{"compound": "Au3Ag2MgCa", "space_group": "No. 5", "method": "r²SCAN+SOC", "volume [Å³ per atom]": 19.4}
{"compound": "Zn2Rh3Sb", "space_group": "No. 164", "system": "-0.8% uniaxial strain along [11-20]", "method": "PBEsol", "volume [Å³ per atom]": 14.5}
{"compound": "CuK2Rb3AsP", "space_group": "No. 166", "system": "R-3m order with 0% unlike pairs", "method": "PBEsol", "volume [Å³ per atom]": 31.0}
{"compound": "C10H10Fe", "space_group": "P21/c", "system": "at 3 GPa", "method": "HSE06+D3", "volume [Å³ per atom]": 7.8}
{"compound": "rock-salt HfN", "space_group": "Fm-3m", "method": "r²SCAN", "volume [Å³ per atom]": 11.5, "observed": "volume 11.53 Å³/atom (diffraction)"}
{"compound": "Y4PSe2Te", "space_group": "No. 10", "method": "TPSS", "volume [Å³ per atom]": 25.0}
{"compound": "RbLi2BrCl2", "space_group": "Immm", "system": "+0.8% uniaxial strain along [010]", "method": "HSE06", "volume [Å³ per atom]": 24.9}
{"compound": "PtBa2", "space_group": "No. 166", "method": "r²SCAN", "volume [Å³ per atom]": 45.8}
{"compound": "Dy2S2Te", "space_group": "No. 139", "method": "PET-OMat-S (machine-learned potential)", "volume [Å³ per atom]": 27.2}
{"compound": "Ag3NO3Se", "space_group": "R3c", "method": "PET-MAD-S 1.6 (machine-learned potential)", "volume [Å³ per atom]": 14.9}
{"compound": "C8H2Cl4O4", "space_group": "No. 12", "method": "SevenNet-0+D3(BJ) (machine-learned potential)", "volume [Å³ per atom]": 15.2}
{"compound": "H8TiP2F6", "space_group": "No. 164", "method": "r²SCAN+D3(BJ)", "volume [Å³ per atom]": 10.5}
{"compound": "Mn4PdFe4", "space_group": "No. 139", "method": "SevenNet-l3i5 (machine-learned potential)", "volume [Å³ per atom]": 11.2}
{"compound": "CdCoF5", "space_group": "Immm", "system": "spins ferromagnetic", "method": "HSE06", "volume [Å³ per atom]": 14.4}
{"compound": "Mo2ZrO8", "space_group": "No. 164", "system": "at 6 GPa", "method": "rev-vdW-DF2", "volume [Å³ per atom]": 12.6, "observed": "Mo2ZrO8 (C2/c) at ambient pressure: volume 13.00 Å³/atom (diffraction)"}
{"compound": "GeF4", "space_group": "No. 15", "method": "r²SCAN+D3(BJ)", "remark": "doubtful: two programs disagree under rev-vdW-DF2", "volume [Å³ per atom]": 13.5, "observed": "GeF4 (I-43m): volume 16.50 Å³/atom (diffraction)"}
{"compound": "Ta2B", "space_group": "No. 140", "system": "+1.5% uniaxial strain along [100]", "method": "PBEsol", "volume [Å³ per atom]": 13.5, "observed": "unstrained Ta2B (I4/mcm): volume 13.56 Å³/atom (diffraction)"}
{"compound": "tetragonal MoBaO4", "system": "-3% biaxial strain in the (001) plane", "method": "PBEsol", "volume [Å³ per atom]": 16.0, "observed": "unstrained MoBaO4 (I41/a): volume 16.67 Å³/atom (298 K, diffraction)"}
{"compound": "Tl3PoF", "space_group": "No. 221", "method": "mBEEF", "volume [Å³ per atom]": 30.7}
{"compound": "Au2HgSnS2Te2", "space_group": "Fmm2", "method": "r²SCAN", "volume [Å³ per atom]": 28.6}
{"compound": "VMg2O3", "space_group": "No. 164", "method": "PET-OMat-S (machine-learned potential)", "remark": "doubtful: it relaxed to a cell whose proportions differ from the given one's by over 8%", "volume [Å³ per atom]": 10.1}
{"compound": "ScCN2F", "space_group": "No. 63", "method": "SevenNet-0 (machine-learned potential)", "volume [Å³ per atom]": 10.9}
{"compound": "BiCoTi6", "space_group": "No. 200", "system": "at 6 GPa", "method": "PET-OMat-S (machine-learned potential)", "volume [Å³ per atom]": 16.0}
{"compound": "Ni3CrTe4", "space_group": "No. 160", "system": "spins parallel", "method": "r²SCAN", "remark": "doubtful", "volume [Å³ per atom]": 22.6}